Rh2O3 (R-3c), +1.6% biaxial strain in the (0001) plane / DFT-PBEsol / mh* (harmonic average over directions) 1.918 m_0
Cu2AgIn (F-43m) / DFT-PBEsol / mean atomic volume 15.2 Å³/atom
ordered Si0.25Ge0.75 (P3m1, No. 156), +2% biaxial strain in the (0001) plane / GFN1-xTB (tight binding) / mean atomic volume 24.4 Å³/atom
ordered Ge0.5Si0.5O2 (I-4, No. 82), +2% uniaxial strain along [001] / TPSS / computed Eg (direct) 5.132 eV
SrO (P4/nmm) / rev-vdW-DF2 / computed Eg (direct) 3.073 eV [experimental value: SrO (NaCl type, Fm-3m): smallest direct gap 5.79 eV (single crystal, 2 K, direct gap at X point)]
PbGeBr2I2 (R-3m, No. 166) / rev-vdW-DF2 / crystallographic density Dx 5.393 g/cm^3 / average distance from each atom to its closest neighbor 3.049 Å / lattice constant a 4.282 Å / lattice constant c 40.34 Å / mean distance between the bromine site and the 3 closest atoms 2.886 Å
ScTiN2 (Pmmn, No. 59), +1% uniaxial strain along [010] / PET-MAD-S 1.6 (machine-learned potential) / strain energy 1.328 meV per atom / axial stress under uniaxial loading (tensile positive) 4.221 GPa
CdCo2O3 (P3m1, No. 156) / DFT-PBE (remark: not the ground state; doubtful) / near-Fermi-level density of states (DOS, window half-width ≈ 0.2 eV) 0.626 states/eV per atom / spin polarization near the Fermi level -80.78 %
ZrPdS4 (P2/m, No. 10) / DFT-HSE06 / computed bandgap 0.63 eV
La4Mn3FeSi4 (Pmm2, No. 25), +3% biaxial strain in the (001) plane, other dimensions held / LAK / near-Fermi-level density of states (DOS, window half-width ≈ 0.4 eV) 0.782 states/eV per atom / spin polarization near the Fermi level -33.79 % / largest single-site spin moment (m_max) 3.360 μ_B
SnGe (F-43m), at 2 GPa / DFT-PBEsol / mean atomic volume 27.5 Å³/atom
KF (Fm-3m), +2% uniaxial strain along [001], other dimensions held / GW (G0W0 from LDA) / computed Eg (direct) 10.09 eV [experimental value: unstrained KF (rock-salt, Fm-3m): band gap 11.0 eV (approximate)]
ordered Mg0.5Zn0.5O (R-3m, No. 166), -2.4% biaxial strain in the (0001) plane, other dimensions held / rigid-ion Morse (force field) / strain energy 15.60 meV per atom / average in-plane normal stress (+ tensile, − compressive) -11.89 GPa
α-SnS (Pnma), -1.2% biaxial strain in the (100) plane / rVV10 / largest Sn–ligand distance in the first coordination shell 2.703 Å / strain component in the direction normal to (100) 0.753 %
CdZn4S5 (I-4m2) / DFT-PBE / single-crystal elastic constant C13 54.46 GPa / single-crystal elastic constant C33 91.78 GPa / single-crystal elastic constant C44 38.44 GPa / ν (Hill average) 0.311 / vL (polycrystal) 4.988 km/s / vt (polycrystal) 2.611 km/s
stishovite (silica) / DFT-PBEsol / computed Eg (direct) 5.467 eV [experimental value: optical gap 8.75 eV (single crystal, 290 K, optical absorption threshold)]